Simulation summary

GLLB-SC run on trigonal Cd2HgS2Se (P3m1, trigonal), (11-20) facet, t_film = 4.3 Å finished: theoretical minimum direct energy gap = 3.049 eV
HSE06@PBE run on α-cristobalite SiO2 (P41212, tetragonal), (001) facet, t_film = 8.9 Å finished: theoretical minimum direct energy gap = 5.508 eV; vs observed: bulk SiO2 (P42/mnm): optical gap 8.75 eV (single crystal, 290 K, optical absorption threshold)
GGA-PBE run on monoclinic NaAuO2 (C2/m, monoclinic), (100) facet, t_film = 11.9 Å finished: theoretical minimum direct energy gap = 1.319 eV
GGA-PBEsol run on HfSnO4 (P21/c), (001) surface, 8.0 Å film finished: theoretical minimum direct energy gap = 2.340 eV
GGA-PBEsol run on zinc-blende GaP (F-43m), (110) surface, 3.8 Å film finished: theoretical minimum direct energy gap = 1.996 eV; vs observed: bulk GaP (F-43m): smallest direct gap 2.77 eV (E0 transition)
PBE0@PBE run on trigonal ordered In0.5Ga0.5Se (P-3m1, trigonal), two-dimensional structure, thickness of 4 layers finished: theoretical minimum direct energy gap = 1.916 eV
LDA (VWN) run on SnSSe (P3m1), sheet, 3 layers finished: theoretical minimum direct energy gap = 1.029 eV
DFT-LDA run on hexagonal BN (P-6m2, hexagonal), two-dimensional structure, thickness of 2 layers finished: theoretical minimum direct energy gap = 4.366 eV; vs observed: BN (hexagonal (layered), P63/mmc): smallest direct gap 6.42 eV (film, 300 K, photocurrent excitation spectroscopy)